Calculated properties

Crystal & Symmetry & Case & Theory & V/N [Å3/atom] & experiment \\
\hline
ditantalum pentoxide & Pmmn, orthorhombic & +1.5% uniaxial strain along [010] & DFT (r2SCAN) & 14 & unstrained Ta2O5 (Pmmm): volume = 12.73 Å³/atom (diffraction) \\
YB & Cmcm & - & DFT (LDA) & 17 & - \\
FrRb$_{2}$H$_{3}$ & P$\bar{3}$m1, trigonal & - & DFT (PBEsol) & 28 & - \\
MgAg$_{2}$Cu & I4/mmm, tetragonal & -1.2% biaxial strain in the (110) plane & DFT (PBEsol) & 15 & - \\
CaGa2O4 & P21/m & - & DFT (r2SCAN) & 11 & CaGa2O4 (P21/c): volume = 13.29 Å³/atom (diffraction) \\
Ta$_{2}$WIr & Fm$\bar{3}$m, cubic & - & SevenNet-l3i5 (machine-learned potential) & 17 & - \\
LaPt$_{2}$Au & P4/mmm, tetragonal & - & DFT (r2SCAN) & 20 & - \\
TiNb$_{2}$ & Cmmm, orthorhombic & - & PET-MAD-S 1.6 (machine-learned potential) & 18 & - \\
Al$_{3}$Ga$_{5}$P$_{3}$As$_{4}$Sb & Pm, monoclinic & - & DFT (PBEsol) & 22 & - \\
Pb$_{3}$MgSnTe$_{5}$ & R3m, rhombohedral & - & BEEF-vdW & 34 & - \\
Ge$_{3}$Sn$_{6}$C & R3m, rhombohedral & at 1.5 GPa & hybrid DFT (HSE06) & 27 & - \\
Sn$_{2}$Si$_{7}$C & R3m, rhombohedral & -0.75% biaxial strain in the (0001) plane & GFN1-xTB (tight binding) & 21 & - \\
Nb5VN3 & Cm & - & DFT (PBEsol) & 13 & - \\
BaCaCu$_{4}$Si$_{4}$ & Cmmm, orthorhombic & - & DFT (r2SCAN) & 17 & - \\
Ca2PF & Pmmn & +2% biaxial strain in the (001) plane & rVV10 & 22 & - \\
Cu$_{2}$P & Fm$\bar{3}$m, cubic & - & optB88-vdW & 14 & - \\